First-principles data

orthorhombic N4NbNiTa2 (Pnnm)
functional: r²SCAN
volume per atom: 10.3 Å³/atom

orthorhombic AsSbTe2Zr2 (Pmmn)
functional: r²SCAN
volume per atom: 24.4 Å³/atom

La2NiO5 (P21)
functional: r²SCAN+U
volume per atom: 13.2 Å³/atom

trigonal Mg3Nb6O11 (P-3m1)
functional: r²SCAN
volume per atom: 11.8 Å³/atom
measured: volume 11.80 Å³/atom (diffraction)

rhombohedral Rh2SbTe6 (R-3)
functional: r²SCAN+rVV10
volume per atom: 26.2 Å³/atom

monoclinic Ag3Co3Sb4 (Pm)
functional: r²SCAN+rVV10
volume per atom: 17.9 Å³/atom

orthorhombic Cl2Li5PS4 (Amm2)
functional: r²SCAN
volume per atom: 18.6 Å³/atom

orthorhombic Al2N5PZn2 (Pna21)
functional: r²SCAN+rVV10
volume per atom: 10.4 Å³/atom